Calculated properties

cubic disodium tungstate (crystal structure from r2SCAN with D4 dispersion) was studied in r²SCAN, where its high-frequency dielectric constant equals 2.75.
Within LDA, calcite-type vanadium borate in R-3c is found to have a magnetic moment of 0.40 Bohr magnetons per atom. In experiments on VBO3 (R-3c), the saturation moment per atom is 0.362 μB (single crystal, static magnetisation).
Within B3LYP, cubic perovskite barium titanium oxide is found to have a ΔE_f of -3.35 eV atom⁻¹. Experimentally, BaTiO3 (P4mm) has a formation enthalpy of -1659.8 kJ/mol (298 K).
BaHgSe2 in Pmc21 (on the r2SCAN+rVV10 structure) was studied in G0W0@r2SCAN, where its calculated electronic band gap equals 1.93 eV. When it is measured, the band gap is 1.56 eV (optical diffuse reflectance spectroscopy).
Within HSEsol, B2 ScAg in Pm-3m is found to have an atomic volume of 19.6 Å³ per atom. As measured, it has a volume of 19.86 Å³/atom (diffraction).
Within revPBE+D3, β-silicon carbide is found to have a static k value of 10.2. Experiment gives it a static permittivity of 10 (3C).
Within PBE, C15 GdFe2 is found to have a spin moment of gadolinium of 7.30 Bohr magnetons and a spin moment of iron of 2.08 Bohr magnetons.
IrSn2 in Fm-3m was studied in r2SCAN0, where its atomic volume equals 20.9 Å³ per atom. Experimentally, IrSn2 (Fm-3m) has a volume of 21.22 Å³/atom (diffraction).
Within r2SCAN0, matlockite-type bismuthyl bromide (remark: without LO-TO splitting) is found to have a highest Γ-point phonon frequency of 502 cm⁻¹.
Within r2SCANh, K4Nb2S11 in Pca21 is found to have a ΔE_f of -1.10 eV atom⁻¹.
wurtzite zinc(II) oxide in P63mc was studied in BEEF-vdW (remark: without LO-TO splitting), where its highest Γ-point phonon frequency equals 506 cm⁻¹. Measurements on it find a highest zone-centre phonon of 552 cm⁻¹ (the silent B1 mode, at 10 K, by inelastic neutron scattering, on a single crystal).
Li2WO4 in R-3 was studied in r2SCANh, where its calculated minimum direct band gap equals 6.64 eV.
copper(I) azide in I41/a was studied in revPBE, where its high-frequency dielectric constant equals 2.42.
klockmannite CuSe in P63/mmc was studied in rVV10, where its atomic volume equals 21.0 Å³ per atom. Experimentally, it has a volume of 19.31 Å³/atom (diffraction).
Within r2SCAN+D3, K2CuGa3Se6 in C2/c is found to have a ΔE_f of -0.95 eV atom⁻¹.
Within rVV10, TiAu2 in I4/mmm is found to have an atomic volume of 17.6 Å³ per atom. In experiments on it, the volume is 16.74 Å³/atom (diffraction).